First-principles data

| Compound | Space group | System | expt. | Method | Remark | Result |
|---|---|---|---|---|---|---|
| IrCu3Al2 | Cmmm | - | - | PBEsol | - | lowest optical phonon at the zone centre (negative if imaginary) 121.9 cm⁻¹ |
| AlAsO₄ | Cmcm | - | AlAsO4 (P3121): volume = 13.66 Å³/atom (diffraction) | SevenNet-l3i5 (machine-learned potential) | - | volume 10.9 Å³ per atom |
| Nb₅Mo₃ | P4/mmm | biaxial ε∥ = +1%, (100) plane | - | SevenNet-l3i5 (machine-learned potential) | - | energy relative to the unstrained cell 2.252 meV/atom; mean in-plane stress, positive in tension 2.036 GPa |
| Al₃PSb₂ | Imm2 | biaxial ε∥ = +3%, (001) plane | - | DD-r²SCANH | - | theoretical band gap 1.52 eV |
| NaInS | Cmcm | - | - | r2SCAN | - | formation energy -0.94 eV per atom |
| AgNi₅ | Pmmm | - | - | MACE-MPA-0 (machine-learned potential) | - | volume 12.1 Å³ per atom |
| NaCaIrH₆ | F4̄3m | - | a = 7.23 Å (powder diffraction) | r2SCAN | - | lattice constant a 7.175 Å; density 4.700 g/cm³; mean distance to the nearest neighbour 1.861 Å |
| In4BSb5 | Imm2 | - | - | r2SCAN | - | density of states within about 0.2 eV of the Fermi level 0.035 states/eV per atom |
| InGaSSe | P6₃mc | sheared by +2.25% between the [11̄00] and [0001] axes | - | r²SCAN+D3(BJ) | - | energy relative to the unstrained cell 0.344 meV/atom; shear stress 0.191 GPa |
| BaWO3 | Pm-3m | - | - | PBEsol | - | density of states within about 0.2 eV of the Fermi level 0.325 states/eV per atom |
| Sb₂Se₂Te | R3̄m | sheared by +1.5% between the [112̄0] and [0001] axes | - | HSE06+D3 | - | theoretical band gap 0.87 eV |
| Ti₂PdNiZn₂In₂ | P4̄m2 | - | - | MS-PBEl | - | density of states within about 0.2 eV of the Fermi level 0.466 states/eV per atom |
| In₂TiAlSb₂P₂ | P1 | - | - | HSE06 | doubtful: it includes the strain energy of another functional's geometry | formation energy -0.31 eV per atom |
| CsLi₅Bi₂ | P3m1 | - | - | SG4 | - | theoretical band gap 0.00 eV |
| CsZnTlF₄ | I4mm | ε_[001] = +2%, uniaxial | - | PBEsol | without LO-TO splitting | highest zone-center phonon frequency 381 cm⁻¹ |
| GeSn₉ | R3m | biaxial ε∥ = -1.5%, (0001) plane | - | SevenNet-l3i5 (machine-learned potential) | without LO-TO splitting | highest zone-center phonon frequency 198 cm⁻¹ |
| NaVOBr₃Cl | P1 | - | - | r2SCAN | doubtful: it includes the strain energy of another functional's geometry | formation energy -1.57 eV per atom |
| FeGeF6 | R-3 | - | - | PBEsol | - | net magnetic moment 0.50 μB per atom |
| WPt₂Ni | I4/mmm | - | - | HISS | - | bulk modulus 327 GPa |
| Mo₃S₂SeTe₃ | Cm | at p = 6 GPa | - | optB88-vdW | - | volume 21.0 Å³ per atom |
| La₂Ag₃Ga | Cm | - | - | PET-OMat-S (machine-learned potential) | - | lowest optical phonon at the zone centre (negative if imaginary) 45.88 cm⁻¹ |
| Y₂ZnSi₂ | Immm | - | - | r2SCAN | - | density 4.909 g/cm³; mean distance to the nearest neighbour 2.678 Å; lattice constant a 4.072 Å; lattice constant b 5.664 Å; lattice constant c 8.781 Å |
| Ti5W | P4/mmm | - | - | PET-OMat-S (machine-learned potential) | - | volume 17.0 Å³ per atom |
| Ba2AgP | R3m | - | - | PBEsol | doubtful | mean electronic relative permittivity 11.09; mean lattice thermal conductivity at 300 K 0.742 W/(m K); lattice thermal conductivity across the c axis at 300 K 0.768 W/(m K); lattice thermal conductivity along the c axis at 300 K 0.690 W/(m K); mean lattice thermal conductivity at 300 K with a single isotope of each element 0.743 W/(m K); long-wavelength refractive index (mean over directions) 3.330 |
| w-BAs | - | at p = 8 GPa | BAs (zincblende, F-43m): thermal conductivity = 1000 W/(m K) (single crystal, grown by chemical vapor transport); BAs (zincblende, F-43m) at ambient pressure: thermal conductivity = 1260 W/(m K) (single crystal, 298 K, isotopically pure 10B, highest of many spots, time-domain thermoreflectance), thermal conductivity = 1160 W/(m K) (single crystal, 298 K, natural boron, highest of many spots, time-domain thermoreflectance) | r2SCAN | - | lowest optical phonon at the zone centre (negative if imaginary) 137.4 cm⁻¹; mean lattice thermal conductivity at 300 K 1162 W/(m K); lattice thermal conductivity across the c axis at 300 K 1244 W/(m K); lattice thermal conductivity along the c axis at 300 K 1000 W/(m K); mean lattice thermal conductivity at 300 K with a single isotope of each element 1342 W/(m K) |
| K₂NbRuO₆ | Fm3̄m | - | - | SCAN | - | density of states within about 0.2 eV of the Fermi level 0.545 states/eV per atom |
| CaAuGe | P6̄m2 | - | CaAuGe (Pnma): volume = 20.76 Å³/atom (diffraction) | PBEsol | - | volume 20.8 Å³ per atom |
| MgCdZr₂Zn₂ | Imma | - | - | SOGGA11 | - | formation energy -0.14 eV per atom |
| LaAlB₂O₆ | R3̄ | - | - | SevenNet-0 (machine-learned potential) | - | shear modulus (Hill average) 58.94 GPa; Young's modulus (Hill average) 155.3 GPa; elastic constant C11 302.2 GPa; elastic constant C12 110.8 GPa; elastic constant C13 90.08 GPa; elastic constant C33 160.2 GPa |
| Mo₂RhPt | Pmmm | - | - | PET-OMAD-S (machine-learned potential) | - | bulk modulus 274 GPa |
| Ca₂H₃Br | P3̄m1 | - | - | DD-RSH-CAM | - | theoretical band gap 3.36 eV |
| PGaSO₆ | P312 | - | - | r²SCAN+D3(BJ) | doubtful | mean electronic relative permittivity 6.711; long-wavelength refractive index (mean over directions) 2.591 |